Simulation summary

tetragonal YNbO4 (I4_1/a), 4 GPa
functional: r2SCAN
change in volume: -2.676 %

ordered Mg0.125Hg0.5Zn0.375S (P3m1)
functional: PET-MAD-S 1.6 (machine-learned potential)
lowest optical phonon at the zone centre (negative if imaginary): 16.26 cm⁻¹

Ni4PtAl3 (P4/mmm)
functional: WC
density of states within about 0.2 eV of the Fermi level: 0.435 states/eV per atom

Hf4WN4 (I4/m)
functional: PBEsol
density of states within about 0.2 eV of the Fermi level: 0.186 states/eV per atom

BSe (R-3m), 4 GPa
functional: HSE03
computed smallest direct gap: 3.618 eV
hole mass (harmonic mean over directions): 0.440 m_e

Co7Ge3Si (P-6m2)
functional: HSE06
remark: doubtful
volume: 12.5 Å³ per atom

BaLuCuFeO5 (P4mm), +0.75% uniaxial strain parallel to [110]
functional: r2SCAN
remark: not the ground state
lattice constant a: 3.861 Å
lattice constant c: 7.689 Å
density: 7.415 g/cm³
mean distance to the nearest neighbour: 2.065 Å
shortest distance from Cu to its first shell of neighbours: 1.937 Å
longest distance from Cu to its first shell of neighbours: 1.937 Å
measured: unstrained BaLuCuFeO5 (P4mm): a = 3.857, c = 7.646 Å (powder XRD)

Pb5SnZnSe7 (R3m)
functional: r2SCAN
volume: 27.8 Å³ per atom

CdPbSeTe (P4/nmm), 4 GPa
functional: MS-B86bl
refractive index at 193 nm: 1.269
extinction coefficient at 193 nm: 1.806

Ru4PtNi (Cm), Cm order with 50% unlike pairs
functional: HSE06
remark: doubtful: it includes the strain energy of another functional's geometry
energy relative to the Amm2 order: 1.414 meV/atom

Fe2Co2Al3Si (P4/mmm), P4/mmm order with 8% unlike pairs
functional: PBEsol
lattice constant a: 2.809 Å
lattice constant c: 22.46 Å
density: 6.346 g/cm³
mean distance to the nearest neighbour: 2.406 Å

CeLi2In (P4/mmm)
functional: r2SCAN
lattice constant a: 3.028 Å
lattice constant c: 9.178 Å
density: 5.306 g/cm³
mean distance to the nearest neighbour: 2.912 Å
shortest distance from In to its first shell of neighbours: 2.874 Å
longest distance from In to its first shell of neighbours: 3.028 Å

Ti5Al2C3 MAX phase
functional: LDA
density of states within about 0.2 eV of the Fermi level: 0.348 states/eV per atom

Sc3InAl2N6 (Amm2)
functional: r2SCAN
volume: 10.7 Å³ per atom

TaRu2CrN4 (R3m)
functional: PET-OMat-S (machine-learned potential)
formation energy: -0.05 eV per atom

Co5GaC2 (Immm)
functional: optPBE-vdW
net magnetic moment: 0.00 μB per atom